DFT results

| Compound | Space group | System | Theory | Remark | Result | experimental value |
|---|---|---|---|---|---|---|
| WC-type NNb | - | +1% biaxial strain in the (0001) plane | PET-MAD-S 1.6 (machine-learned potential) | - | energy relative to the unstrained structure 3.963 meV/atom; average in-plane stress (tensile positive) 5.794 GPa | - |
| monoclinic HfN4SnZn2 | Pc | at 4 GPa | DFT (PBE) | - | cell length a 5.439 angstrom; b 6.726 angstrom; c lattice constant 5.885 angstrom; theoretical density 7.467 g/cm^3; mean distance to the closest neighbouring atom 2.050 angstrom; smallest first-neighbour distance of tin 2.067 angstrom | - |
| vacancy-ordered double perovskite Cl6Cs2Te | Fm-3m | -2.4% uniaxial strain along [110] | DFT (PBE) | - | average volume per atom 34.3 Å3/atom | unstrained Cl6Cs2Te (Fm-3m): volume = 31.65 Å³/atom (diffraction) |
| rhombohedral GaO3Sc | R32 | -2.4% biaxial strain in the (0001) plane | DFT (PBE) | - | energy relative to the unstrained structure 14.96 meV/atom; average in-plane stress (tensile positive) -9.291 GPa | - |
| rhombohedral Ga2In3Sb5 | R3m | - | DFT (PBEsol) | - | average volume per atom 32.2 Å3/atom | - |
| trigonal Cl3Co | P3212 | on the lattice of CrCl3 | r²SCAN+rVV10 | - | calculated E_gap 1.59 eV | - |
| orthorhombic Si7Sn | Amm2 | +2% biaxial strain in the (001) plane, other dimensions held | GFN1-xTB (tight binding) | without LO-TO splitting | highest-frequency Γ mode without LO–TO splitting 429 1/cm | - |
| Pb3Ti2SnO9 | P4mm | -0.75% biaxial strain in the (001) plane | DFT (r2SCAN) | - | calculated E_gap 2.00 eV | - |
| tetragonal CuMgSe2 | P4mm | - | r²SCAN+rVV10 | - | density of states N(E) averaged over approximately E_F ± 0.4 eV 0.329 states/eV per atom | - |
| trigonal GeSi4Sn | P3m1 | - | MACE-MPA-0 (machine-learned potential) | - | lowest zone-centre optic mode frequency (negative when imaginary) 68.37 1/cm | - |
| rocksalt SSn | - | - | DFT (PBE) | - | theoretical density 5.041 g/cm^3; mean distance to the closest neighbouring atom 2.917 angstrom; cell length a 5.835 angstrom; avg. NN distance at the Sn site (6 neighbors) 2.917 angstrom | a = 5.8 Å (NaCl type, 298 K); SSn (orthorhombic, Pnma): density = 5.08 g/cm³ |
| cubic Ge3Si5 | P-43m | -2.4% biaxial strain in the (111) plane | GLLB-SC | - | harmonic average of the effective mass of holes over crystal directions 0.200 m0 | - |